Calculated properties

CHGNet 0.3.0 (machine-learned potential) gives B2 AlNi (remark: without LO-TO splitting) a top optical phonon of 145 cm-1.
PBE predicts that monoclinic Nb3W3C2N4 [Cm] (+2.25% biaxial strain parallel to (001)) has a calculated band gap of 0.00 eV.
PBEsol predicts that SrHfRu4Si4 [C2/m] (-1.6% biaxial strain in the (010) plane) has a volume of 15.9 Å³/atom.
PBE predicts that cubic Pr3Co6Cd2 [Im-3m] has a volume of 18.4 Å³/atom.
PBE predicts that ScAlO3 [P3m1] (at 10 GPa) has a volume of 10.4 Å³/atom. Experimentally, ScAlO3 (Pnma) at ambient pressure has a volume of 9.30 Å³/atom (diffraction).
AM05 predicts that YSc2N3 [I4/mmm] has a density of states within about 0.2 eV of the Fermi level of 0.027 states/eV per atom.
PBEsol gives CrMoN2 [P-3m1] (+2% biaxial strain in the (0001) plane) a strain normal to the (0001) plane of -1.065 %.
PBEsol gives InGaAl2O6 [Cm] a shortest distance from Al to its first shell of neighbours of 1.766 Å and a longest distance from Al to its first shell of neighbours of 2.041 Å.
PBE gives tetragonal InGaAl2N4 [I-42m] (+6.75% shear, axes [100] and [001]) an energy relative to the unstrained cell of 22.95 meV/atom and a shear stress of 8.999 GPa.
RPBE+D3 gives antifluorite Li2Te [Fm-3m] a volume of 22.3 Å³/atom. As measured, Li2Te (Fm-3m) has a volume of 22.93 Å³/atom (diffraction).
PBE0@PBE predicts that In2TeSe [Cm] has a calculated band gap of 1.45 eV.
PBEsol gives tetragonal WReO6 [P4/mmm] (+1.5% biaxial strain parallel to (110)) a density of states within about 0.2 eV of the Fermi level of 0.176 states/eV per atom.
PBE predicts that monoclinic Co2GeSi [P2_1] (-0.8% biaxial strain parallel to (100)) has a volume of 11.6 Å³/atom.
PBEsol+D3 predicts that rhombohedral CdInAlO4 [R3m] (under uniaxial strain of -1% in the [11-20] direction) (remark: doubtful: the differences between the cells may be largely numerical noise or rounding) has a mean electron mass of 0.21 m_e.
PBE predicts that tetragonal TiCoCu2 [P4mm] (pressurized to 3 GPa) has a density of states at the Fermi level of 0.459 states/eV per atom.
SevenNet-l3i5 (machine-learned potential) gives Nd2Ir2O7 [Fd-3m] (+3% biaxial strain in the (001) plane) a volume of 13.4 Å³/atom.
r²SCAN gives orthorhombic InGa3Sb4 [Amm2] (remark: without LO-TO splitting) a top optical phonon of 212 cm-1.
revPBE gives tetragonal Cs2CuAlBr6 [P4/mmm] a density of states within about 0.2 eV of the Fermi level of 0.115 states/eV per atom.
HSE06 predicts that orthorhombic TlI [Cmcm] has a calculated smallest direct gap of 2.500 eV. Experimentally, it has a band gap of 2.87 eV (single crystal, 2 K, polarised reflectance).
r²SCAN gives trigonal GaB2N2P [P3m1] a lowest optical phonon at the zone centre (negative if imaginary) of 176.5 cm⁻¹.
LDA predicts that BaPbZr2O6 [Pmm2] has an energy of formation of -3.24 eV/atom.
SevenNet-0 (machine-learned potential) gives rhombohedral LiAuCl2 [R-3m] a volume of 19.6 Å³/atom.
RPBE gives monoclinic W3MnCo4P4 [Pm] (+1.6% biaxial strain parallel to (010)) a calculated band gap of 0.00 eV.
PBEsol predicts that B2PN [P-4m2] (on the lattice of B2AsN) (remark: without LO-TO splitting) has a top optical phonon of 834 cm-1.